Computed values

Within PET-OMat-S (machine-learned potential), GaAlNP (Pmm2) is found to have a volume per atom of 15.5 Å^3/atom.
KBiTi2O6 (P4/mmm) (at 10 GPa) was studied in r2SCAN meta-GGA (remark: doubtful), where its electron effective mass equals 0.71 m_0.
Within DFT (PBEsol), ordered InGa0.5Al0.5O3 (P-6m2, no. 187) ((0001) in-plane biaxial strain of +3.6%, no out-of-plane cell relaxation) is found to have a theoretical minimum direct energy gap of 1.576 eV.
Within PET-MAD-S 1.6 (machine-learned potential), BiLiPCl (Pmn21, no. 31) is found to have a Voigt–Reuss–Hill shear modulus of 15.01 GPa, a Hill-averaged Young's modulus of 36.82 GPa, a Hill-averaged Poisson ratio of 0.227, a polycrystalline longitudinal sound velocity of 2.952 km s⁻¹, a shear sound speed (polycrystalline) of 1.755 km s⁻¹ and a θD^el of 200.4 K.
GaCaLi (P-6m2, no. 187) was studied in PET-OMat-S (machine-learned potential), where its compression modulus equals 26 GPa.
Within DFT (PBEsol), ordered Sr0.5Ca0.5TiO3 (Fm-3m, no. 225) is found to have a volume per atom of 11.5 Å^3/atom.
Within GFN1-xTB (tight binding), HfV4C3 (P63/mmc) (-1% uniaxial strain along [0001]) (remark: doubtful: it relaxed to a cell whose proportions differ from the given one's by over 8%) is found to have a volume per atom of 10.7 Å^3/atom.
Within DFT (PBEsol), a nanosheet of SnO (+0.8% in-plane uniaxial strain perpendicular to the shortest lattice vector) is found to have an energy relative to the unstrained structure of -0.048 meV/atom and a uniaxial stress as force per unit width (positive for tension) of -0.019 N/m.
Hf3Zr2TiN6 (Cm) was studied in DFT (PBE), where its formation enthalpy equals -1.75 eV atom⁻¹.
A sheet of GeSb2Se2Te2 (+2.4% biaxial strain in its plane) was studied in DFT (PBEsol) (remark: doubtful), where its electron affinity equals 4.26 eV.
Measurements on InP (F-43m) find a = 5.869 Å (cubic) and a density of 4.79 g/cm³ (cubic). InP was studied in DFT-LDA, where its a-axis lattice constant equals 5.832 angstrom, its density equals 4.881 g/cm3 and its mean nearest-neighbour distance equals 2.525 angstrom.
Within bond-order (force field), ordered Cd0.2Zn0.8Te (I-4m2, no. 119) (ε_[001] = -0.5%, uniaxial) is found to have a volume per atom of 28.6 Å^3/atom.
Within DFT (PBE), ordered W0.75Mo0.25 (Pm-3m, no. 221) is found to have a volume per atom of 16.3 Å^3/atom.
Within DFT (PBE), Sn4S7Se (R3m) (+2% uniaxial strain along [0001]) is found to have an electron effective mass of 0.44 m_0.
ReNbSi (P-62m, no. 189) was studied in WC, where its density of states within about 0.2 eV of the Fermi energy equals 0.699 states/eV per atom.
příbramite (CuSbSe2) (+1.2% equibiaxial strain in (010)) was studied in DFT (PBE), where its volume per atom equals 25.0 Å^3/atom.
Within DFT-LDA, Ge2Al2O5 (P-3m1, no. 164) (cell parameters taken from Ge2Ga2O5) is found to have a hole eff. mass (directional harmonic avg.) of 1.054 m_0.
When AlLaO3 (R-3c) is measured, the band gap is 5.6 eV (single crystal, optical measurement). AlLaO3 (Imma, no. 74) was studied in DFT (PBE), where its theoretical minimum direct energy gap equals 3.894 eV.
NbHfSn2O6 (Fm-3m, no. 225) was studied in DFT (PBEsol), where its density equals 7.505 g/cm3, its mean nearest-neighbour distance equals 2.178 angstrom, its a-axis lattice constant equals 8.119 angstrom and its mean distance d_avg of the 6 nearest atoms from the Nb site equals 1.997 angstrom.
Within HSE06 hybrid DFT, Cr3Zr4N7 (C2/m, no. 12) is found to have a maximum spin magnetic moment on a single atom of 3.327 μ_B.
Within r2SCAN meta-GGA, ordered Zr0.5Ti4.5Ge3 (Amm2, no. 38) (+1.6% equibiaxial strain in (010)) is found to have a density of states within about 0.4 eV of the Fermi energy of 0.698 states/eV per atom, an energy relative to the unstrained structure of 6.534 meV/atom and a mean in-plane normal stress in the tension-positive convention of 3.932 GPa.
Experimentally, unstrained Na2MoO4 (Fd-3m) has a volume of 13.50 Å³/atom (298 K, diffraction). Within r2SCAN meta-GGA, Na2MoO4 (Fd-3m) (-0.5% uniaxial strain along [001]) is found to have a volume per atom of 13.3 Å^3/atom.
Within PET-OMat-S (machine-learned potential), Pd3Co7 (P3m1, no. 156) (ε_[1-100] = +0.5%, uniaxial) is found to have a volume per atom of 12.4 Å^3/atom.
Experimentally, VBiO4 (I41/amd) has a = 7.305, c = 6.463 Å (300 K, synchrotron powder XRD) and a density of 6.25 g/cm³ (dreyerite, X-ray). zircon-type VBiO4 was studied in DFT (PBE), where its a-axis lattice constant equals 7.398 angstrom, its cell parameter along the c axis equals 6.480 angstrom, its density equals 6.066 g/cm3, its mean nearest-neighbour distance equals 1.845 angstrom, its d_min(V–first shell) equals 1.730 angstrom and its longest V bond length in the first coordination shell equals 1.730 angstrom.
Experimentally, Zn2MgO3 (alloy, P63mc) has a band gap of 3.99 eV (film, optical transmission). Within HSE06@PBE, Zn2MgO3 (P3m1, no. 156) (+0.75% equibiaxial strain in (0001)) is found to have a theoretical minimum direct energy gap of 2.922 eV.
AlInScN3 (P3m1, no. 156) was studied in DFT-LDA, where its electron effective mass equals 0.51 m_0.
Within MACE-MPA-0 (machine-learned potential), AuNb (P4/nmm, no. 129) is found to have a formation enthalpy of -0.07 eV atom⁻¹.
Within SevenNet-l3i5 (machine-learned potential), ordered Cd0.5Zn0.5S0.75Se0.25 (P3m1, no. 156) is found to have a C44 of 14.76 GPa, a Hill-averaged Poisson ratio of 0.360, a polycrystalline longitudinal sound velocity of 4.148 km s⁻¹, a shear sound speed (polycrystalline) of 1.939 km s⁻¹ and a θD^el of 225.3 K.
Nb2Se3 (P21/m, no. 11) (ε_[100] = +1.2%, uniaxial) was studied in r2SCAN meta-GGA, where its density of states within about 0.2 eV of the Fermi energy equals 0.459 states/eV per atom.
Within DFT (PBEsol), MgCdZnO3 (Cm) (at 4 GPa) is found to have a volume per atom of 12.8 Å^3/atom.
A sheet of Hf2PtS5Se was studied in r2SCAN meta-GGA (remark: doubtful), where its electron affinity equals 4.93 eV.
In the lab, MgS (Fm-3m) shows an electronic permittivity of 5.11 (rock-salt) and a refractive index of 2.271 (B1, at 589 nm). rock salt MgS was studied in DFT (PBEsol), where its mean electronic dielectric constant ε∞ equals 5.479, its long-wavelength index of refraction (isotropic average) equals 2.341 and its refractive index difference ne − no equals 0.000.